DFT results

CdPtF₆ in R3̄m; SevenNet-0 (machine-learned potential); C11: 26.20 GPa; C12: 9.59 GPa; C13: 22.34 GPa; C33: 130.8 GPa; C44: 21.37 GPa
γ-CuBr in F4̄3m, +2% uniaxial strain along [111], other dimensions held; GFN1-xTB (tight binding) (remark: without LO-TO splitting); highest Γ-point phonon frequency: 162 cm-1; vs experimental value: unstrained CuBr (F-43m): highest zone-centre phonon 135 cm⁻¹ (77 K, inelastic neutron scattering)
Fe₆PtCo in P4/mmm; PBEsol; density: 10.38 g/cm3; mean nearest-neighbour (NN) spacing: 2.461 angstrom; lattice constant a: 4.045 angstrom; c: 5.760 angstrom; mean Co-site bond distance (CN = 8): 2.438 angstrom
Pb2CGe in P-4m2; SevenNet-l3i5 (machine-learned potential) (remark: without LO-TO splitting); highest Γ-point phonon frequency: 430 cm-1
Sr₂H₂ClBr in P4mm, -0.8% uniaxial strain along [100]; PBEsol; c: 7.109 angstrom; density: 4.071 g/cm3; mean nearest-neighbour (NN) spacing: 2.671 angstrom; smallest first-neighbour distance of hydrogen: 2.448 angstrom; first-shell H bond distance (max.): 2.488 angstrom
RbAu in Pm3̄m, -4.5% biaxial strain in the (001) plane; revPBE; E_strain: 12.14 meV/atom; ⟨σ∥⟩ (tension positive): -1.227 GPa
ordered In₀.₅Al₀.₅As₀.₅Sb₀.₅ in Pmm2, +1.5% biaxial strain in the (100) plane; r²SCAN+D3(BJ); E_strain: 4.652 meV/atom; ⟨σ∥⟩ (tension positive): 1.758 GPa
ordered Hg₀.₅Mg₀.₅Se in R3m; r2SCAN; total energy with respect to the P3m1 structure: 3.11 meV/atom